How well do first-principles methods describe Na2Cu(C5O5)2·6H2O (P-1)?

Volume
- calculated, r²SCAN+rVV10: 9.72 Å³/atom
- experiment: 10.26 Å³/atom (295 K, diffraction)